Calculated properties

1. tantalum molybdenum nitride TaMoN2 (space group P-3m1, no. 164), neutral Ta vacancy defect, 36 atoms per supercell: r²SCAN average displacement of first-nearest-neighbor atoms away from the defect site 0.023 Å, largest host-atom relaxation distance 0.125 Å
2. BiSbSe2Te (space group R3m, no. 160), nanosheet, 2L: PBEsol+D3(BJ) cleavage energy E_cl 0.7 J m⁻²
3. lanthanum copper indium oxide LaCu2InO4 (space group C2/m, no. 12), (010) surface plane, t_film = 3.6 Å: r²SCAN surface formation energy 0.7 J m⁻²
4. theta-Al2Cu, (101) surface plane, t_film = 9.5 Å: PBE surface formation energy 1.1 J m⁻²
5. HoS (space group Fm-3m): PBE DOS within ~0.2 eV of E_F 2.456 states/eV per atom, average v_F 0.978 10⁵ m/s, spin polarization near the Fermi level -90.28 %, largest local magnetic moment (spin contribution) 3.424 μ_B
6. SnGeBi4Te8 (space group P-1, no. 2): rVV10 electron effective mass m* 0.12 m_0
7. HfO2 (space group P42/nmc), (100) surface, 7.1 Å film: RPBE (remark: doubtful: it includes the strain energy of another functional's geometry) surface formation energy 0.7 J m⁻²
8. SnGeSe2 (space group Pmc21), sheet, 3 layers: r²SCAN+rVV10 calculated bandgap energy 0.6 eV
9. potassium mercury arsenide KHgAs (space group P63/mmc, no. 194): PBE+D3 calculated bandgap energy 0.0 eV; vs measured: band gap = 0.14 eV (single crystal, thermal activation fit of resistivity)
10. lead tin selenide Pb4SnSe5 (space group R-3m, no. 166), Sb substitutional on Se (site 2 of 3), substituted fraction x = 1/20: PBEsol unit-cell edge length a 4.288 Å, c 52.77 Å, average distance from the dopant site to its 6 nearest neighbors 3.068 Å, ΔV_atom/V_atom 0.165 %
11. Re3Ni (space group P63/mmc): PBE DOS within ~0.2 eV of E_F 0.412 states/eV per atom
12. zinc-blende SnGe: PET-OMat-S (machine-learned potential) polycrystalline P-wave velocity 3.868 km s⁻¹, transverse sound velocity v_t of the polycrystalline aggregate 2.256 km s⁻¹, θ_D from the mean sound velocity 239.8 K